Thermal expansion at 300 K: theory against experiment

LaPb3 (Pm-3m)
- measured: 17.7 10⁻⁶/K (298 K, thermal expansion measured between 77 and 900 K)
- calculated, DFT (PBEsol): 17.48 10⁻⁶/K
- calculated, PET-OMAD-S (machine-learned potential): 25.41 10⁻⁶/K

rock-salt HfC
- measured: 6.3 10⁻⁶/K (ceramic, mean up to the given temperature)
- measured: 6.59 10⁻⁶/K (298 to 885 K)
- measured: 6.4 10⁻⁶/K (cubic, 298 to 1273 K)
- calculated, PET-OMAD-S (machine-learned potential): 6.648 10⁻⁶/K
- calculated, DFT (PBE): 5.706 10⁻⁶/K
- calculated, DFT (PBEsol): 5.331 10⁻⁶/K

Ni3Si (Pm-3m)
- measured: 9 10⁻⁶/K (300 K)
- calculated, DFT (PBEsol): 10.7 10⁻⁶/K
- calculated, PET-OMAD-S (machine-learned potential): 10.28 10⁻⁶/K
- calculated, r2SCAN meta-GGA: 11.1 10⁻⁶/K

normal spinel Mg2TiO4
- measured: 8.3 10⁻⁶/K (qandilite, powder, 298 K, 25 C term of polynomial fit to lattice parameters over 25-890 C, high-temperature XRD)
- measured: 10.97 10⁻⁶/K (298 to 1273 K)
- measured: 9.2 10⁻⁶/K (qandilite, powder, 298 K, 25 C term of polynomial fit to lattice parameters over 25-890 C, high-temperature neutron diffraction)
- calculated, r2SCAN meta-GGA: 7.3 10⁻⁶/K
- calculated, r2SCAN, quasi-harmonic to first order: 7.2 10⁻⁶/K